Calculated properties

| crystal | space group | functional | mean atomic volume [A^3/atom] | experiment |
|---|---|---|---|---|
| BaSb2 | P21/m | r2SCAN+rVV10 | 35.4 | - |
| SrPdGe3 | I4mm | DFT-r2SCAN | 20.6 | - |
| Sc₃Te₄ | No. 166 | r2SCAN+rVV10 | 28.5 | - |
| Ga₂Ru | No. 225 | r2SCAN+rVV10 | 16.4 | - |
| Sm16OsZn7Sb32 | I-42m | r2SCAN+rVV10 | 26.6 | - |
| Ta₂NdN₄ | No. 63 | DFT-r2SCAN | 12.2 | - |
| 1T-tantalum diselenide | - | vdW-DF-cx | 21.2 | TaSe2 (P63/mmc): volume = 21.58 Å³/atom (diffraction) |
| LiEuH3 | Pm-3m | DFT-r2SCAN | 10.3 | volume = 10.87 Å³/atom (diffraction) |
| Sn₂Al₆Co | No. 189 | DFT-r2SCAN | 18.2 | - |
| orthorhombic VYO₃ | - | r2SCAN+rVV10 | 11.1 | volume = 11.14 Å³/atom (diffraction) |
| Ba₃YCr₄P₈O₃₂ | No. 5 | r2SCAN+U | 13.0 | - |
| VCr2C2 | Cmcm | DFT-r2SCAN | 9.6 | volume = 9.27 Å³/atom (diffraction) |
| Pr₂SiP | No. 63 | DFT-r2SCAN | 26.1 | - |
| Ta₂ZrC₂ | No. 166 | DFT-r2SCAN | 13.5 | - |
| Al₂CuMn | No. 139 | DFT-r2SCAN | 13.4 | - |
| Sc10Ge3Sb3 | Amm2 | r2SCAN+rVV10 | 21.3 | - |
| HgGa4As4S | R3m | DFT-r2SCAN | 23.3 | - |
| ZnMn2S4 | Fd-3m | DFT-r2SCAN | 18.5 | - |
| Zr2TiO6 | P21/c | DFT-r2SCAN | 11.6 | - |
| W₁₇Zn₁₈AgN₃₆ | No. 187 | DFT-r2SCAN | 9.9 | - |
| Sc₂O | No. 166 | DFT-r2SCAN | 15.6 | - |
| TaInBa₄O₈ | No. 65 | DFT-r2SCAN | 16.6 | - |
| AgCdAlTe3 | P-4 | r2SCAN+rVV10 | 31.6 | - |
| Mg2Sn2SbP3 | C2 | r2SCAN+rVV10 | 26.9 | - |